Simulation summary

cubic antiperovskite Ca3GeO (Pm-3m, cubic) was studied in PBEsol (remark: without LO-TO splitting), where its maximum zone-center phonon frequency (no LO-TO splitting) equals 343 cm⁻¹.
Within PBEsol, BaRu2GeAs (I4mm, tetragonal) (remark: without LO-TO splitting) is found to have a maximum zone-center phonon frequency (no LO-TO splitting) of 283 cm⁻¹.
rock-salt MgSe (Fm-3m) (-1% uniaxial strain along [111]) was studied in PBEsol (remark: without LO-TO splitting), where its maximum zone-center phonon frequency (no LO-TO splitting) equals 197 cm⁻¹.
Within PET-OMAD-S (machine-learned potential), Ga3N2As (P3m1, trigonal) (remark: without LO-TO splitting) is found to have a maximum zone-center phonon frequency (no LO-TO splitting) of 609 cm⁻¹.
Within MACE-MPA-0 (machine-learned potential), MgCu2SnSSe3 (Cm, monoclinic) (remark: without LO-TO splitting) is found to have a maximum zone-center phonon frequency (no LO-TO splitting) of 293 cm⁻¹.
Within r2SCAN, NaMgAu2In2 intermetallic (P-3m1, trigonal) (remark: without LO-TO splitting) is found to have a maximum zone-center phonon frequency (no LO-TO splitting) of 223 cm⁻¹.
Within LDA, BaCaSe2 (P63/mmc) (remark: without LO-TO splitting) is found to have a maximum zone-center phonon frequency (no LO-TO splitting) of 253 cm⁻¹.
Within LDA, Ge2SeTe (R3m, rhombohedral) (remark: without LO-TO splitting) is found to have a maximum zone-center phonon frequency (no LO-TO splitting) of 213 cm⁻¹.
Within HISS, Hf3Rh (Fm-3m) (remark: without LO-TO splitting) is found to have a maximum zone-center phonon frequency (no LO-TO splitting) of 134 cm⁻¹.
Within GFN1-xTB (tight binding), 1T-PtS2 (P-3m1, trigonal) (-3% (10-10) biaxial strain) (remark: without LO-TO splitting) is found to have a maximum zone-center phonon frequency (no LO-TO splitting) of 321 cm⁻¹. As measured, PtS2 (P-3m1) has a highest zone-centre phonon of 343 cm⁻¹ (film, Raman).
Within HSE12s, ZrCuGe2 (P4/nmm) (remark: without LO-TO splitting) is found to have a maximum zone-center phonon frequency (no LO-TO splitting) of 247 cm⁻¹.
InSe (C2/m) (+1.5% biaxial strain in the (100) plane, other dimensions held) was studied in rVV10 (remark: doubtful: it relaxed to a cell whose proportions differ from the given one's by over 8%; without LO-TO splitting), where its maximum zone-center phonon frequency (no LO-TO splitting) equals 197 cm⁻¹. Experiment gives unstrained InSe (gamma (layered), R3m) a highest zone-centre phonon of 227 cm⁻¹ (Raman).